crystal  symmetry  case  functional  remark  result  lab value
AsBa₂MgP  #12  carriers: holes  HSE06 with spin-orbit coupling where it matters, at 300 K  -  hole density-of-states effective mass (HSE06) 0.58 m_e  -
Fe4Ni  R-3m  -  r²SCAN+rVV10  -  max. atomic moment 2.96 Bohr magnetons; saturation magnetization 2.44 T; modulus of the electron spin polarization P(EF) 55 %; energetic preference for ferromagnetism over the lowest-lying alternative ordering 138 meV per magnetic atom  Fe0.8Ni0.2 (alloy): saturation moment per atom = 2.22 μB
B₂O₆Tl₂Zr  #166  -  hybrid DFT (HSE06)  -  computed VBM–CBM gap 4.78 eV  -
C₂CuN₃  #63  -  r²SCAN+rVV10  -  density 2.83 g/cm3; decomposition energy ΔEd (compound minus competing phases) 346 meV atom⁻¹; cohesive energy per atom 5.33 eV/atom  -
Fe₄Si₄Zr₃  #71  -  DFT (r2SCAN)  -  E_f -0.62 eV/atom  -
Al₂Ni₄Ti₃  #164  -  DFT (r2SCAN)  -  density 6.16 g/cm3; decomposition energy ΔEd (compound minus competing phases) 26 meV atom⁻¹; cohesive energy per atom 4.98 eV/atom; DOS at the Fermi level 0.80 per eV per atom  -
CoMo3Sb4O4F36  P1  -  r²SCAN+rVV10  the magnetic order is undecided  net magnetic moment μ 0.06 Bohr magnetons per atom  -
CuGa₂Sc₃  #63  -  DFT (r2SCAN)  -  density 4.96 g/cm3; decomposition energy ΔEd (compound minus competing phases) 62 meV atom⁻¹; cohesive energy per atom 4.12 eV/atom; DOS at the Fermi level 0.65 per eV per atom  -
AlCrFe₂  #225  (110) face  the study of adsorption in BEEF-vdW (on RPBE's structures)  -  standard deviation of the oxygen adsorption energy over the BEEF-vdW ensemble 0.21 eV; standard deviation of the carbon adsorption energy over the BEEF-vdW ensemble 0.31 eV; BEEF-vdW ensemble standard deviation of E_ads(C) − E_ads(O) 0.35 eV  -
AuGeP₃Si  #8  (010) face  RPBE  -  RPBE adsorption energy of O -0.16 eV; *CO adsorption energy ΔE from RPBE -0.08 eV; RPBE adsorption energy of O relative to that of CO -0.08 eV  -
Cu3Ag7  C2/m  no spin  DFT (r2SCAN)  -  cell volume per atom 15.6 Å³ per atom  -
PaCu2Ga2  P4/nmm  -  r²SCAN-L  -  cell volume per atom 16.9 Å³ per atom  -
MoRu₃  #187  (101̄0) face  DFT (r2SCAN)  -  surface energy σ 2.81 J/m^2  -
InLiMg₂Te₄  #121  (101) face  DFT (r2SCAN)  -  surface energy σ 0.42 J/m^2  -
cubic CdO₂  -  -  derived from HSE06, and from the study of doping limits (r²SCAN, against HSE06's band edges)  -  doping-limit window width 2.61 eV  -
AlGa₁₂Y₄  #229  (111) face  DFT (r2SCAN)  on (111), N next to Y, H to Ga and Y  dissociation barrier of adsorbed NH₃ (r2SCAN) 1.37 eV; DFT-r2SCAN reaction barrier for NH₃ dissociation starting from the free molecule and clean surface 0.20 eV; transition-state energy ETS for dissociative adsorption of NH₃ (r²SCAN) 0.201 eV  -
orthorhombic GeSe  -  -  HSE06+D3  -  cell volume per atom 23.2 Å³ per atom  volume = 22.91 Å³/atom (diffraction)
B₁₈Pd₄₂S  #143  spin polarisation off  DFT (r2SCAN)  -  density 9.77 g/cm3; cohesive energy per atom 4.93 eV/atom; DOS at the Fermi level 0.302 per eV per atom  -
Mn3CrSe6  R-3  -  DFT (r2SCAN)  -  net magnetic moment μ 1.50 Bohr magnetons per atom  -
orthorhombic BaCu₂S₂  -  -  HSE06 with spin-orbit coupling where it matters, averaged at 300 K, over all directions  -  HSE06 mean hole effective mass mh* 0.70 m_e  -
Ca₂CuGa  #11  -  DFT (r2SCAN)  -  cell volume per atom 25.2 Å³ per atom  -
SiAs2Se4  Cm  (010) surface  r²SCAN+rVV10  -  surface energy σ 0.39 J/m^2  -
K₃Mn₂O₈  #166  -  DFT (r2SCAN)  the magnetic order is undecided  net magnetic moment μ 0.08 Bohr magnetons per atom  -
LiCdInSe3  P21  (201) surface  r²SCAN+rVV10  -  surface energy σ 0.47 J/m^2  -